Computed values

1. orthorhombic Ga2Te5 (Cmc2_1), isolated sheet, 1 ML: HSE12s theoretical smallest direct gap 1.617 eV; vs measured: Ga2Te5 (I4/m): smallest direct gap = 1.36 eV (film, optical absorption corrected for scattering)
2. rhombohedral ScCaS2 (R-3m), Va_Ca^0 defect, periodic cell with 28 atoms: r2SCAN average displacement of first-nearest-neighbor atoms away from the defect site 0.034 angstrom, maximum host-atom displacement Δr_max 0.065 angstrom
3. L12 Mn3Ge, Cu_Ge defect, substituted fraction x = 1/8: r2SCAN a 3.794 angstrom, average bond length at the dopant site (12 nearest neighbors) 2.677 angstrom, per-atom volume change ΔV/V0 0.985 %
4. monoclinic ordered In0.5Ga0.5S0.75Se0.25 (Cm), isolated sheet, 2 layers thick: HSE06+D3 (remark: doubtful) valence band maximum below the vacuum level 6.54 eV
5. hexagonal Al2Zr6P (P-62m), Zr_i^0 defect, 27-atom host supercell, chemical potentials taken from the elemental phases: r2SCAN+D3(BJ) defect formation enthalpy ΔHf 2.40 eV
6. rhombohedral ordered PdBiTe0.75Se0.25 (R3): PET-MAD-S 1.6 (machine-learned potential) volume 24.9 Å3/atom
7. (001)-oriented tetragonal AlCu2 surface (I4_1/amd), 5.6 Å thick film: HSE06 theoretical bandgap 0.00 eV
8. trigonal InCaCsBr6 (P312): r2SCAN+D4 volume 40.3 Å3/atom
9. orthorhombic AuPt5Mg2 (Pbam), Au_Pt^0 defect (site 2 of 3), 32-atom host supercell, chemical potentials taken from the elemental phases: r2SCAN-L (remark: doubtful: it includes the strain energy of another functional's geometry) defect formation enthalpy ΔHf 0.29 eV
10. hexagonal NiTa3Zr3Ge2 (P-62m): r2SCAN+rVV10 DOS near EF (about ±0.4 eV) 0.555 states/eV per atom
11. cubic ordered Sr0.25Ca0.75O (Pm-3m), Bi_Sr defect, substituted fraction x = 1/4: LDA (remark: doubtful: the moment doesn't fit the electron count, so bands are partly filled on this k-mesh) total spin moment ms of the cell 0.778 μB, largest single-site spin moment (m_max) 0.020 μB
12. tetragonal In5Rh (I4/mcm): r2SCAN a 7.076 angstrom, cell length c 10.79 angstrom